Computed values

PET-OMAD-S (machine-learned potential) predicts that AlInN2 (Pmn21) (remark: without LO-TO splitting) has a top zone-centre optical mode of 725 cm^-1.
HSE06+D3(BJ) gives CGa4Cl6O (No. 160) (remark: without LO-TO splitting) a top zone-centre optical mode of 2274 cm^-1.
PET-OMAD-S (machine-learned potential) gives LaRu2SiAs (I4mm) (remark: without LO-TO splitting) a top zone-centre optical mode of 373 cm^-1.
r²SCAN+rVV10 gives MnPtTe4 (No. 10) (remark: not the ground state; without LO-TO splitting) a top zone-centre optical mode of 213 cm^-1.
r2SCAN gives MnFr2I2Cl4 (No. 139) (+0.5% biaxial strain in the (001) plane) (remark: without LO-TO splitting) a top zone-centre optical mode of 341 cm^-1.
PET-OMat-S (machine-learned potential) predicts that AgAuHf (No. 107) (remark: without LO-TO splitting) has a top zone-centre optical mode of 163 cm^-1.
HSE06 predicts that La2PtAl3 (R-3m) (at 1 GPa) (remark: without LO-TO splitting) has a top zone-centre optical mode of 312 cm^-1.
PBEsol gives Hf3MgC (No. 221) (remark: without LO-TO splitting) a top zone-centre optical mode of 605 cm^-1.
GAM gives AlZn2Y3 (No. 123) (remark: without LO-TO splitting) a top zone-centre optical mode of 274 cm^-1.
vdW-DF2 predicts that AlMn2Mo (No. 225) (remark: without LO-TO splitting) has a top zone-centre optical mode of 324 cm^-1.
PBEsol gives SnCuScS3 (No. 11) (remark: without LO-TO splitting) a top zone-centre optical mode of 305 cm^-1.
r2SCAN gives ZnZrO3 (R-3) (remark: without LO-TO splitting) a top zone-centre optical mode of 656 cm^-1.
PET-OMat-S+D3(BJ) (machine-learned potential) gives Sr2CdI6 (P-31m) (at 1.5 GPa) (remark: without LO-TO splitting) a top zone-centre optical mode of 152 cm^-1.
PET-OMat-S (machine-learned potential) gives Li4SrSb2 (R-3m) (remark: without LO-TO splitting) a top zone-centre optical mode of 375 cm^-1.
PBEsol gives Al2GeO5 (No. 63) (remark: without LO-TO splitting) a top zone-centre optical mode of 890 cm^-1.
PBEsol gives Ga3InAs2Sb2 (No. 160) (remark: without LO-TO splitting) a top zone-centre optical mode of 251 cm^-1.
HSE06 predicts that MoSi2-type ZnTi2 (No. 139) (remark: without LO-TO splitting) has a top zone-centre optical mode of 309 cm^-1.
r2SCAN predicts that Heusler HfPd2Sn (Fm-3m) (remark: without LO-TO splitting) has a top zone-centre optical mode of 144 cm^-1.
PBEsol predicts that Bi2Zn2RbCs (No. 164) (remark: without LO-TO splitting) has a top zone-centre optical mode of 163 cm^-1.
In experiments on unstrained SiC (3-layer polytype, F-43m), the highest zone-centre phonon is 795 cm⁻¹ (Raman). PBEsol gives 10H-SiC (P3m1) (-1% uniaxial strain along [0001]) (remark: without LO-TO splitting) a top zone-centre optical mode of 957 cm^-1.
PBEsol predicts that La2S3 (C2/c) (remark: without LO-TO splitting) has a top zone-centre optical mode of 288 cm^-1.
When PtSb2 (Pa-3) is measured, the highest zone-centre phonon is 202 cm⁻¹ (single crystal, 295 K, far-infrared reflectivity). PBEsol gives PtSb2 (No. 225) (remark: without LO-TO splitting) a top zone-centre optical mode of 138 cm^-1.
r2SCAN gives Pb2Ag2Ba (No. 139) (remark: without LO-TO splitting) a top zone-centre optical mode of 122 cm^-1.
MACE-MPA-0 (machine-learned potential) gives ZrYBa2O6 (No. 12) (+2.4% biaxial strain in the (001) plane) (remark: without LO-TO splitting) a top zone-centre optical mode of 647 cm^-1.
HSE06 predicts that Ga2AgZr (No. 123) (remark: without LO-TO splitting) has a top zone-centre optical mode of 220 cm^-1.
r2SCAN gives ordered HgS0.4Se0.6 (No. 160) (on the lattice of Cd5S2Se3) (remark: without LO-TO splitting) a top zone-centre optical mode of 276 cm^-1.
HSE06 gives MoVC (P21/m) (remark: without LO-TO splitting) a top zone-centre optical mode of 736 cm^-1.
r2SCAN gives PtFrF6 (No. 166) (-1% biaxial strain in the (0001) plane) (remark: without LO-TO splitting) a top zone-centre optical mode of 631 cm^-1.
PBEsol predicts that In4AlSb5 (R3m) (remark: without LO-TO splitting) has a top zone-centre optical mode of 304 cm^-1.
In experiments on LaNbO4 (monoclinic fergusonite, C2/c), the highest zone-centre phonon is 803.4 cm⁻¹ (powder, 300 K, Raman spectroscopy). PET-OMat-S (machine-learned potential) predicts that LaNbO4 (I41/amd) (remark: without LO-TO splitting) has a top zone-centre optical mode of 844 cm^-1.
MACE-MPA-0 (machine-learned potential) gives Cu2Sn3Al (No. 42) (-3.6% uniaxial strain along [010]) (remark: without LO-TO splitting) a top zone-centre optical mode of 154 cm^-1.
r²SCAN+D3(BJ) predicts that Be6S5O (No. 157) (+0.8% biaxial strain in the (0001) plane) (remark: without LO-TO splitting) has a top zone-centre optical mode of 678 cm^-1.